Within r2SCAN, orthorhombic MnFe₃PtNi₃ (#44) ((001) plane strained biaxially by -1%) is found to have a total magnetic moment per atom of 1.88 Bohr magnetons per atom.
Within PBEsol, hexagonal Pb₃Si₃N₈ (#174) ((0001) plane strained biaxially by +0.8%) (remark: doubtful: the gap is so narrow that the bands may be crossed or inverted) is found to have a calculated minimum direct band gap of 0.038 eV.
rhombohedral InGaSeTe (#160) was studied in r²SCAN+D3(BJ), where its average electron effective mass equals 0.11 m₀.
Within PET-MAD-S 1.6+D3(BJ) (machine-learned potential), monoclinic Bi₂Sb₂Te₃S₃ (#6) is found to have a minimum optical phonon frequency ω_min at the Γ point (imaginary modes negative) of -52.89 cm^-1.
WTeO6 (P2/m) was studied in PBEsol, where its relative energy E_rel (reference: Cmmm ordering) equals 8.250 meV atom⁻¹.
rhombohedral HgZnSSe (#160) was studied in HSE06@PBE, where its calculated minimum direct band gap equals 1.207 eV.
fcc Ir (Fm-3m) (+1.5% shear strain between [110] and [001]) was studied in PBEsol, where its N(E) within ~0.2 eV of EF equals 0.900 states/eV per atom, its mean Fermi velocity ⟨vF⟩ equals 7.969 10⁵ m/s, its ΔE vs. the undeformed cell equals 2.867 meV atom⁻¹ and its shear stress equals 4.393 GPa.
CaMnCl6 (R-3) was studied in r2SCAN, where its K0 equals 27 GPa.
Bi4As2Te3 (P-3m1) was studied in HISS, where its calculated minimum direct band gap equals 0.605 eV.
Within rMS-RPBEl, trigonal SnHfMoS₆ (#156) is found to have a N(E) within ~0.2 eV of EF of 0.190 states/eV per atom.
Within HSE06+D3(BJ), monoclinic C₆H₂F₄ (tetrafluorobenzene) (#14) (at a pressure of 6 GPa) is found to have a volume per atom of 8.9 Å³ per atom. Experiment gives C6H2F4 (P21/c) at ambient pressure a volume of 11.81 Å³/atom (173 K, diffraction).
tetragonal MnFeSe₂ (#115) was studied in r²SCAN+D3(BJ), where its total magnetic moment per atom equals 1.01 Bohr magnetons per atom.
Within PBEsol+D3(BJ), tetragonal MgZnGeSiAs₄ (#82) (+1.2% strain applied along the [110] axis) is found to have a calculated E_gap of 0.85 eV.
Within PBEsol, Cr3PtN (P-4m2) is found to have a volume per atom of 11.1 Å³ per atom.
Within r2SCAN, AgZnIn2 (R-3m) (remark: doubtful) is found to have a mean Fermi velocity ⟨vF⟩ of 9.817 10⁵ m/s.
cubic HfVF₆ (#225) was studied in TPSS, where its volume per atom equals 16.8 Å³ per atom. Measurements on HfVF6 (Fm-3m) find a volume of 16.25 Å³/atom (diffraction).
Within WC, Sr3Zn4Si2 (C2/m) (at 3 GPa) is found to have a N(E) within ~0.2 eV of EF of 0.385 states/eV per atom.
Within MACE-MPA-0 (machine-learned potential), tetragonal Ca₂CuInO₃S (#129) is found to have an E_form of -1.84 eV/atom.
Within SevenNet-0 (machine-learned potential), orthorhombic MoAu₃ (#59) (remark: doubtful: it relaxed to a cell whose proportions differ from the given one's by over 8%) is found to have a volume per atom of 17.9 Å³ per atom.
Within PBEsol, tetragonal CrPd₃ (#139) ((001) plane strained biaxially by -1.6%) is found to have a volume per atom of 13.9 Å³ per atom.
monoclinic La₄CoAg₂ (#12) (at a pressure of 6 GPa) was studied in PET-OMat-S (machine-learned potential), where its volume per atom equals 24.8 Å³ per atom.
Within rVV10, monoclinic C₁₀H₆Ga₂F₄N₄ (#12) is found to have an E_form of -0.40 eV/atom.
Within r2SCAN, rhombohedral Ti₂Mg₅ (#166) (at the lattice parameters of Ti₂Al₅) is found to have a mean nearest-neighbor separation of 2.797 Å and an average distance from the Mg site to its 12 nearest neighbors of 2.870 Å.
Within HSE06, tetragonal ordered AlP₀.₅As₀.₅ (#115) is found to have a calculated E_gap of 1.91 eV.
Within HSE06, hexagonal Mn₆NiBi₂ (#189) (remark: not the ground state; doubtful: it relaxed to a cell whose proportions differ from the given one's by over 8%) is found to have a total magnetic moment per atom of 3.08 Bohr magnetons per atom.
Within HSE06, HfFe4Zr (F-43m) (+1% uniaxial strain along [001]) is found to have a calculated E_gap of 0.00 eV.
MgAsP (C222) (+1.5% shear strain between [001] and [010]) was studied in DSH, where its calculated minimum direct band gap equals 1.807 eV and its optical transition energy (median) equals 4.879 eV.
rhombohedral HfV₃O₆ (#148) was studied in r2SCAN, where its volume per atom equals 11.9 Å³ per atom.
trigonal Ti₃VPt₂Si₃ (#156) was studied in r2SCAN, where its volume per atom equals 17.0 Å³ per atom.
Mo4Rh8Co3Ir (Cm) was studied in PBEsol, where its volume per atom equals 13.2 Å³ per atom.
triclinic C₂₄H₁₈N₆ (#2) was studied in HSE06+D3(BJ), where its calculated minimum direct band gap equals 0.525 eV.
tetragonal SmMnGa (#129) was studied in MACE-MPA-0 (machine-learned potential), where its E_form equals -0.31 eV/atom.